First-principles data

Compound & Symmetry & Case & Functional & Remark & Volume [Å³ per atom] & experiment \\
\hline
PbCd2Te3 & P3m1 & - & r²SCAN & - & 39.0 & - \\
Ni$_{7}$Mn$_{3}$ & C2/m & - & MEAM (force field) & not the ground state & 11.4 & - \\
C (carbon) & Fd$\bar{3}$m & - & MS2 & - & 5.6 & volume 5.67 Å³/atom (313 K, diffraction) \\
CoTaScSi$_{2}$ & C2/m & (010)-plane biaxial strain: +2% & r²SCAN & - & 15.0 & - \\
MnP-type zirconium monotelluride & - & - & r²SCAN & - & 24.8 & volume 24.20 Å³/atom (293 K, diffraction) \\
Hg$_{2}$Ge$_{2}$SeO & P2$_{1}$/m & - & GGA-PBEsol & - & 23.2 & - \\
Sn$_{2}$Ge$_{5}$Te$_{7}$ & R$\bar{3}$m & +2% [0001] uniaxial strain & PET-OMAD-S (machine-learned potential) & - & 27.2 & - \\
TaCaBa$_{2}$O$_{6}$ & C2/m & (001)-plane biaxial strain: -0.5% & MACE-MPA-0 (machine-learned potential) & - & 15.8 & - \\
C$_{2}$N$_{2}$S$_{2}$Se & Pnma & under 1.5 GPa & HSE06+D3(BJ) & - & 17.5 & C2N2S2Se (Pnma) at ambient pressure: volume 20.37 Å³/atom (diffraction) \\
MgHfN2 & P3m1 & - & GGA-PBEsol & - & 12.3 & - \\
SnFeBiSrO$_{6}$ & R3 & - & PET-OMat-S (machine-learned potential) & not the ground state & 13.4 & - \\
hexagonal delafossite CuScO$_{2}$ & - & - & HSE06 & - & 12.9 & volume 12.79 Å³/atom (300 K, diffraction) \\
Ti2CoZn & P4/mmm & - & GGA-PBEsol & - & 13.8 & - \\
SnSi$_{2}$ & Pmna & +2% [010] uniaxial strain & GGA-PBEsol & - & 24.0 & - \\
NaBiTi$_{2}$O$_{6}$ (BNT) & R3 & (0001)-plane biaxial strain: +1.2% & GGA-PBEsol & - & 11.8 & - \\
D024 TiPt3 & P63/mmc & +1% biaxial strain in the (10-10) plane & PET-OMAD-S (machine-learned potential) & - & 15.0 & unstrained TiPt3 (P-3m1): volume 14.61 Å³/atom (diffraction) \\
Bi2ScS4Cl & C2/m & - & vdW-DF3-opt1 & - & 22.5 & - \\
S$_{2}$I & C2/m & - & rev-vdW-DF2 & - & 26.8 & - \\
SnMg$_{7}$ & P$\bar{6}$m2 & - & r²SCAN & - & 22.4 & - \\
stannite Cu2CdSnS4 & I-42m & +0.5% uniaxial strain along [100] & HSE06 & - & 21.5 & - \\
HfBi$_{12}$O$_{20}$ & I23 & (001)-plane biaxial strain: +1.2% & PET-OMAD-S (machine-learned potential) & - & 16.2 & - \\
Sc2Bi2TeSe & P4mm & +1% biaxial strain in the (100) plane & r²SCAN & - & 26.5 & - \\
CaRb$_{2}$Se$_{2}$O$_{8}$ & R$\bar{3}$m & (0001)-plane biaxial strain: -0.75% & r²SCAN & - & 15.5 & - \\
Nb$_{5}$Ta$_{4}$ & P$\bar{3}$m1 & - & SevenNet-0 (machine-learned potential) & - & 18.3 & - \\
GdH$_{3}$ (gadolinium(III) hydride) & P6$_{3}$/mmc & (0001)-plane biaxial strain: +2% & GGA-PBEsol & - & 10.0 & unstrained GdH3 (P-3c1): volume 10.13 Å³/atom (diffraction) \\
Al$_{3}$Ni$_{2}$Ru & P$\bar{3}$m1 & - & r²SCAN+rVV10 & - & 12.2 & - \\
CuPtF$_{4}$ & Immm & -1.5% [100] uniaxial strain & r²SCAN & - & 13.1 & - \\
Zn$_{3}$Cu$_{2}$CaO$_{6}$ & P31m & - & r²SCAN & - & 12.4 & - \\
PbNiLuLi & F$\bar{4}$3m & (001)-plane biaxial strain: +1% & MS2 & - & 17.0 & - \\
Al$_{2}$NiCo & Pmma & (010)-plane biaxial strain: +1% & PET-OMat-S (machine-learned potential) & - & 11.9 & - \\
MgScIr4 & F-43m & - & HSE12s & - & 16.2 & - \\
Cu$_{4}$Ti$_{3}$ & I4/mmm & - & GGA-PBEsol & - & 13.5 & volume 13.86 Å³/atom (diffraction) \\